Computed values

crystal & space group & case & functional & remark & theoretical band gap [eV] & experimental value \\
\hline
HgAg3 & Pm-3m & - & DFT-PBE & - & 0.00 & - \\
In$_{3}$Ag$_{3}$Mg$_{2}$ & P$\bar{6}$m2, no. 187 & under biaxial strain of +2.4% in the (0001) plane, other dimensions fixed & DFT-PBEsol & - & 0.00 & - \\
ordered Ta$_{0.5}$Nb$_{0.5}$MoIr$_{2}$Si$_{2}$ & Pm, no. 6 & - & rSCAN & - & 0.00 & - \\
CuNaK$_{3}$Cl$_{6}$ & R$\bar{3}$m, no. 166 & - & DFT-HSE06 & doubtful: the run may have ended in a false, metastable or unconverged electronic or spin state & 0.00 & - \\
rock-salt PbSe & Fm-3m & - & DFT-HSE06 & - & 0.81 & band gap = 0.27 eV (powder, diffuse reflectance) \\
Al$_{8}$YRb & C2/m, no. 12 & - & rev-vdW-DF2 & - & 0.00 & - \\
Tl$_{2}$Te$_{5}$ & I4/m, no. 87 & biaxially strained by +1.6% in the (110) plane & DFT (LDA) & - & 0.00 & - \\
rock-salt strontium selenide & Fm$\bar{3}$m, no. 225 & - & GW (G0W0 from PBE) & - & 3.54 & band gap = 3.81 eV (NaCl type, single crystal, 2 K, indirect, X conduction band to Γ valence band) \\
BaCaTi2O6 & Fm-3m & - & B3LYP & - & 3.66 & - \\
K2BaSi4 & Ima2 & - & PBE0 & - & 2.29 & - \\
B$_{3}$P$_{2}$N & Cmc2$_{1}$, no. 36 & - & HSE06@PBE & - & 2.56 & - \\
natrite (sodium carbonate) & - & biaxially strained by +1% in the (010) plane & DFT-r2SCAN & - & 4.82 & - \\
Rb2SbNbO6 & Fm-3m & - & DFT-HSE06 & - & 3.49 & - \\
beta-cristobalite silica & I$\bar{4}$2d, no. 122 & P = 5 GPa & GLLB-SC & - & 10.52 & SiO2 (quartz, P3121) at ambient pressure: band gap = 9.0 eV (approximate) \\
cubic Laves phase Zn$_{2}$Hf & - & - & r2SCAN+SOC & - & 0.00 & band gap = 0 eV (cubic Laves, MgCu2 type, a metal, no gap) \\
AlGa$_{2}$Sb$_{3}$ & P3m1, no. 156 & - & HSEsol & - & 0.84 & - \\